How well do first-principles methods describe MnPtSb (F-43m)?

Volume: calculated: SevenNet-0 (machine-learned potential) 20.19 Å³/atom; vdW-DF-cx 19.8 Å³/atom; revPBE 20.67 Å³/atom; r²SCAN 19.98 Å³/atom; PBE 20.14 Å³/atom; CHGNet 0.3.0 (machine-learned potential) 20.43 Å³/atom; PBEsol 19.3 Å³/atom; AM05 19.23 Å³/atom; PET-OMat-S (machine-learned potential) 20.14 Å³/atom; optB86b-vdW 19.75 Å³/atom; SevenNet-l3i5 (machine-learned potential) 20.18 Å³/atom; MACE-MPA-0 (machine-learned potential) 20.36 Å³/atom; LDA 18.77 Å³/atom | experiment: 19.81 Å³/atom (diffraction); 19.96 Å³/atom (diffraction); 19.86 Å³/atom (diffraction)
Density: calculated: PBEsol 10.66 g/cm³; PBE 10.21 g/cm³; r²SCAN 10.3 g/cm³ | experiment: 10.38 g/cm³ (C1b, slowly cooled from 850 C, ordered)
Net moment: calculated: AM05 1.335 μB/atom; r²SCAN 1.387 μB/atom; PBEsol 1.336 μB/atom; vdW-DF-cx 1.342 μB/atom; HSE06 1.428 μB/atom; SCAN 1.377 μB/atom; WC 1.335 μB/atom; WC+SOC 1.337 μB/atom; optB86b-vdW 1.337 μB/atom; LDA 1.334 μB/atom; BLYP 1.336 μB/atom; PBE 1.347 μB/atom; revPBE 1.351 μB/atom; r2SCAN+rVV10 1.386 μB/atom | experiment: 1.32 μB (saturation moment per atom, ground state); 1.36 μB (saturation moment per atom, polycrystal, 100 K, magnetometry)
Lattice constant a: calculated: r²SCAN 6.213 Å; PBEsol 6.141 Å; PBE 6.229 Å | experiment: 6.201 Å (C1_b half-Heusler, 298 K); 6.195 Å (diffraction); 6.2 Å (C1_b half-Heusler); 6.21 Å (half-Heusler)